DFT results

Q: What does r2SCAN give for RuMoN2 in P3m1, no. 156 (under 10 GPa pressure)?
A: The lattice constant a is 2.861 Å, the lattice constant c is 11.11 Å, the density is 9.495 g/cm³, the mean distance to the nearest neighbour is 2.067 Å, the shortest distance from N to its first shell of neighbours is 1.949 Å and the longest distance from N to its first shell of neighbours is 2.269 Å.

Task: estimate the PBE result for SnZrHfS6 in P3m1, no. 156 (under 6 GPa pressure).
Answer: lattice constant a 4.398 Å, lattice constant c 10.88 Å, density 5.292 g/cm³, mean distance to the nearest neighbour 2.593 Å, shortest distance from Sn to its first shell of neighbours 2.785 Å and longest distance from Sn to its first shell of neighbours 2.803 Å

Q: What does PBE give for SrCaMn2Bi4 in P4mm (remark: not the ground state)?
A: The lattice constant a is 4.591 Å, the lattice constant c is 10.95 Å, the density is 7.728 g/cm³ and the mean distance to the nearest neighbour is 3.087 Å.

Q: What does PBE give for BaAl2ZrO6 in P4/mmm?
A: The lattice constant a is 3.783 Å, the lattice constant c is 7.543 Å, the density is 5.824 g/cm³ and the mean distance to the nearest neighbour is 2.018 Å.

Task: estimate the PBE result for In4Al4As7Sb in Pm (-1% biaxial strain in the (001) plane).
Answer: lattice constant a 8.419 Å, lattice constant b 4.214 Å, lattice constant c 12.12 Å, density 4.684 g/cm³, mean distance to the nearest neighbour 2.539 Å and shortest distance from In to its first shell of neighbours 2.637 Å

Q: What does PBE+D3(BJ) give for MoTaS2Se2 in P-6m2, no. 187 ((0001) biaxial strain, ε = +1.2%)?
A: The lattice constant a is 3.329 Å, the lattice constant c is 12.27 Å, the density is 7.037 g/cm³, the mean distance to the nearest neighbour is 2.504 Å, the shortest distance from Mo to its first shell of neighbours is 2.535 Å and the longest distance from Mo to its first shell of neighbours is 2.535 Å.

Q: What does r2SCAN give for Sn2PbBaO6 in Amm2, no. 38?
A: The lattice constant a is 8.222 Å, the lattice constant b is 5.813 Å, the lattice constant c is 5.845 Å, the density is 8.060 g/cm³, the mean distance to the nearest neighbour is 2.169 Å and the shortest distance from Pb to its first shell of neighbours is 2.441 Å.

Q: What does PBE give for CoRh in P-3m1, no. 164 (+0.5% uniaxial strain parallel to [11-20])?
A: The lattice constant a is 2.654 Å, the lattice constant c is 8.379 Å, the density is 10.48 g/cm³, the mean distance to the nearest neighbour is 2.522 Å, the shortest distance from Rh to its first shell of neighbours is 2.585 Å and the longest distance from Rh to its first shell of neighbours is 2.761 Å.

Task: estimate the PBE result for GeSi3C4 in Cm, no. 8 ((001) biaxial strain, ε = +2%).
Answer: lattice constant a 10.08 Å, lattice constant b 2.920 Å, lattice constant c 6.658 Å, density 3.624 g/cm³, mean distance to the nearest neighbour 1.820 Å and shortest distance from C to its first shell of neighbours 1.521 Å

Task: estimate the PBE result for MgLu4Pd2Zn in R-3m (+2.4% biaxial strain in the (0001) plane).
Answer: lattice constant a 5.076 Å, lattice constant c 23.89 Å, density 9.367 g/cm³, mean distance to the nearest neighbour 2.960 Å, shortest distance from Mg to its first shell of neighbours 3.115 Å and longest distance from Mg to its first shell of neighbours 3.467 Å

Q: What does PBEsol give for CuPt-ordered InGaP2 in R3m (+1.5% uniaxial strain along [0001])?
A: The lattice constant a is 3.985 Å, the lattice constant c is 19.97 Å, the density is 4.469 g/cm³, the mean distance to the nearest neighbour is 2.413 Å, the shortest distance from Ga to its first shell of neighbours is 2.365 Å and the longest distance from Ga to its first shell of neighbours is 2.421 Å.

Task: estimate the LDA result for Ti2SrCaO6 in P4/mmm, no. 123 (under 12 GPa pressure).
Answer: lattice constant a 3.766 Å, lattice constant c 7.528 Å, density 4.967 g/cm³, mean distance to the nearest neighbour 2.032 Å and mean distance from the Ti site to its 6 nearest neighbours 1.883 Å

Q: What does PBEsol give for fluorite-type CoSi2 in Fm-3m (+2.4% uniaxial strain along [111])?
A: The lattice constant a is 5.332 Å, the density is 5.046 g/cm³, the mean distance to the nearest neighbour is 2.302 Å, the shortest distance from Co to its first shell of neighbours is 2.302 Å, the longest distance from Co to its first shell of neighbours is 2.329 Å and the mean transverse strain is -0.664 %.
As measured, unstrained CoSi2 (C1, Fm-3m) has a = 5.35 Å. As measured, unstrained CoSi2 (cubic, Fm-3m) has a density of 4.954 g/cm³.

Task: estimate the PBE result for TaAlO4 in I41md, no. 109 ((001) biaxial strain, ε = -1.5%).
Answer: lattice constant a 6.436 Å, lattice constant c 6.019 Å, density 7.244 g/cm³, mean distance to the nearest neighbour 1.912 Å, shortest distance from O to its first shell of neighbours 1.895 Å and longest distance from O to its first shell of neighbours 2.065 Å
As measured, unstrained TaAlO4 (alumotantite, Pbcn) has a density of 7.47 g/cm³.

Q: What does PBE give for Mn6Dy3Si2 in I-42m, no. 121?
A: The lattice constant a is 8.966 Å and the lattice constant c is 9.055 Å.

Task: estimate the PBE result for Fe4NdAs12 skutterudite.
Answer: lattice constant a 8.353 Å
As measured, Fe4NdAs12 (Im-3) has a = 8.309 Å (X-ray diffraction).

Task: estimate the PBEsol result for Zn3MgO4 in I-42m, no. 121 ((001) biaxial strain, ε = +1.5%).
Answer: lattice constant a 4.622 Å, lattice constant c 8.885 Å, density 4.977 g/cm³, mean distance to the nearest neighbour 1.973 Å, shortest distance from O to its first shell of neighbours 1.970 Å and longest distance from O to its first shell of neighbours 1.978 Å

Q: What does PBEsol give for Al10CoTa in R-3, no. 148 ((0001) biaxial strain, ε = -1.6%)?
A: The lattice constant a is 4.831 Å, the lattice constant c is 26.37 Å, the density is 4.764 g/cm³, the mean distance to the nearest neighbour is 2.678 Å, the shortest distance from Ta to its first shell of neighbours is 2.770 Å and the longest distance from Ta to its first shell of neighbours is 2.789 Å.

Q: What does PBE give for PbGe2SiS5 in Cm, no. 8?
A: The lattice constant a is 11.97 Å, the lattice constant b is 5.430 Å, the lattice constant c is 8.678 Å, the density is 4.342 g/cm³, the mean distance to the nearest neighbour is 2.365 Å and the β of the conventional cell is 132.8 °.

Task: estimate the LDA result for SnAgCoMn in F-43m, no. 216 (+0.8% uniaxial strain parallel to [111]).
Answer: lattice constant a 6.148 Å, density 9.730 g/cm³, mean distance to the nearest neighbour 2.652 Å, shortest distance from Mn to its first shell of neighbours 2.644 Å, longest distance from Mn to its first shell of neighbours 2.716 Å and mean transverse strain -0.302 %

Task: estimate the PBE result for NbTaAlYO8 in P2, no. 3 (+2% uniaxial strain parallel to [010]).
Answer: lattice constant a 4.788 Å, lattice constant b 5.845 Å, lattice constant c 5.088 Å, density 6.038 g/cm³, mean distance to the nearest neighbour 1.938 Å and shortest distance from Y to its first shell of neighbours 2.190 Å

Task: estimate the PBE result for SnSrO3 in Imma, no. 74 ((001) biaxial strain, ε = +1.5%).
Answer: lattice constant a 5.865 Å, lattice constant b 8.260 Å, lattice constant c 5.765 Å, density 6.049 g/cm³, mean distance to the nearest neighbour 2.177 Å and shortest distance from Sn to its first shell of neighbours 2.087 Å
Measurements on unstrained SnSrO3 (orthorhombic, Pnma) find a density of 6.56 g/cm³ (powder, X-ray density).

Q: What does r2SCAN give for Nb2SrBaO6 in P4/mmm, no. 123?
A: The lattice constant a is 5.752 Å, the lattice constant c is 4.072 Å, the density is 6.247 g/cm³, the mean distance to the nearest neighbour is 2.201 Å, the shortest distance from Nb to its first shell of neighbours is 2.034 Å and the longest distance from Nb to its first shell of neighbours is 2.036 Å.

Q: What does PBE give for AlGa3O6 in Cm, no. 8 (-0.8% uniaxial strain parallel to [010])?
A: The lattice constant a is 12.36 Å, the lattice constant b is 3.015 Å, the lattice constant c is 5.837 Å, the density is 5.225 g/cm³, the mean distance to the nearest neighbour is 1.877 Å and the shortest distance from O to its first shell of neighbours is 1.854 Å.